LDA predicts that Li2GeMoO6 [R-3, rhombohedral] (at 8 GPa) has a cell volume per atom of 8.9 Å^3/atom. PBEsol predicts that tungsten molybdenum oxide (WMoO6) [P4cc, tetragonal] (-1% isotropic strain within the (110) plane) has a cell volume per atom of 13.1 Å^3/atom. rSCAN predicts that PtSn4 intermetallic [Ccce, orthorhombic] has a cell volume per atom of 24.0 Å^3/atom. When it is measured, the volume is 23.39 Å³/atom (diffraction). PBE predicts that cadmium zinc oxide (CdZnO2) [P3m1, trigonal] (at 10 GPa) has a cell volume per atom of 13.5 Å^3/atom. r2SCAN+rVV10 gives γ-GeTe [Pnma] a cell volume per atom of 27.0 Å^3/atom. Measurements on GeTe (Fm-3m) find a volume of 26.81 Å³/atom (diffraction). PBEsol gives Pb2TiSnO6 [I4mm] a cell volume per atom of 12.9 Å^3/atom. PBE+D3(BJ) predicts that InGaSe2Te [R3m] (at 3 GPa) has a cell volume per atom of 23.1 Å^3/atom. SevenNet-l3i5 (machine-learned potential) predicts that cadmium copper gallium oxide (Cd4CuGaO6) [P2/m, monoclinic] has a cell volume per atom of 12.7 Å^3/atom. PBEsol predicts that Hf4TiC2N3 [R3m, rhombohedral] (ε_[0001] = -0.75%, uniaxial) has a cell volume per atom of 11.3 Å^3/atom. rSCAN gives NbRu2Mn [Fm-3m] a cell volume per atom of 14.7 Å^3/atom. PET-MAD-S 1.6 (machine-learned potential) gives gallium aluminum nitride (GaAlN2) [P3m1, trigonal] (ε_[11-20] = -1%, uniaxial) a cell volume per atom of 10.8 Å^3/atom. MACE-MPA-0 (machine-learned potential) gives mercury zinc oxide (HgZn2O3) [P3m1, trigonal] a cell volume per atom of 14.2 Å^3/atom. MACE-MPA-0 (machine-learned potential) predicts that Gd2CoGa4Al4 [P4/mmm] has a cell volume per atom of 18.3 Å^3/atom. PBE gives gallium aluminum nitride (GaAl3N4) [P-43m, cubic] (-3% isotropic strain within the (001) plane) a cell volume per atom of 10.7 Å^3/atom. PET-OMAD-S (machine-learned potential) gives NiAl (nickel monoaluminide) [P-3m1, trigonal] a cell volume per atom of 12.6 Å^3/atom. Experiment gives NiAl (Pm-3m) a volume of 11.96 Å³/atom (diffraction). rigid-ion Morse (force field) predicts that cubic zirconium(IV) oxide (at 9 GPa) has a cell volume per atom of 10.7 Å^3/atom. Experiment gives ZrO2 (Fm-3m) at ambient pressure a volume of 11.34 Å³/atom (diffraction). r2SCAN predicts that Al2TeS [R-3m, rhombohedral] has a cell volume per atom of 20.9 Å^3/atom. PBE gives indium gallium nitride (In5Ga3N8) [P-4, tetragonal] (+0.5% isotropic strain within the (001) plane) a cell volume per atom of 14.4 Å^3/atom. optB88-vdW gives In2O [Pn-3m] a cell volume per atom of 23.9 Å^3/atom. PET-OMAD-S (machine-learned potential) gives tantalum niobium vanadium oxide (Ta2NbVO10) [Pm, monoclinic] a cell volume per atom of 13.3 Å^3/atom. SevenNet-l3i5 (machine-learned potential) gives hafnium cobalt silicide (HfCoSi2) [Pmma, orthorhombic] a cell volume per atom of 15.1 Å^3/atom. SevenNet-0 (machine-learned potential) gives lithium niobium oxide (Li5NbO5) [C2/m, monoclinic] a cell volume per atom of 10.1 Å^3/atom. LDA predicts that Sb2Te3 (diantimony tritelluride) [Pnma, orthorhombic] has a cell volume per atom of 32.0 Å^3/atom. Experiment gives Sb2Te3 (R-3m) a volume of 31.24 Å³/atom (diffraction). PBEsol gives cesium lithium gallium chloride (Cs2LiGaCl6) [R-3m, rhombohedral] a cell volume per atom of 25.9 Å^3/atom. GFN1-xTB (tight binding) predicts that wurtzite SiGe [P6_3mc, hexagonal] (ε_[0001] = -3.6%, uniaxial) has a cell volume per atom of 22.7 Å^3/atom. optB88-vdW gives HfO2 (hafnium(IV) oxide) [P4_2/nmc, tetragonal] a cell volume per atom of 11.3 Å^3/atom. When HfO2 (P21/c) is measured, the volume is 11.53 Å³/atom (diffraction). r2SCAN predicts that Al4PSbAs2 [I-4, tetragonal] (+1.6% isotropic strain within the (110) plane) has a cell volume per atom of 24.3 Å^3/atom. LDA gives As3InS3Se3 [R3m, rhombohedral] a cell volume per atom of 20.9 Å^3/atom. GFN1-xTB (tight binding) gives rhombohedral graphite (carbon) (+1% isotropic strain within the (0001) plane) a cell volume per atom of 8.7 Å^3/atom. Measurements on unstrained C (R-3m) find a volume of 8.74 Å³/atom (diffraction). PET-OMat-S (machine-learned potential) gives titanium cobalt silicide (TiCoSi) [P-62m, hexagonal] (ε_[1-100] = +1%, uniaxial) a cell volume per atom of 13.0 Å^3/atom. rVV10 predicts that SnZrS2Te2 [P-6m2, hexagonal] has a cell volume per atom of 27.1 Å^3/atom. TPSS gives GeSi2N4 [R3m] (at 4 GPa) a cell volume per atom of 8.7 Å^3/atom.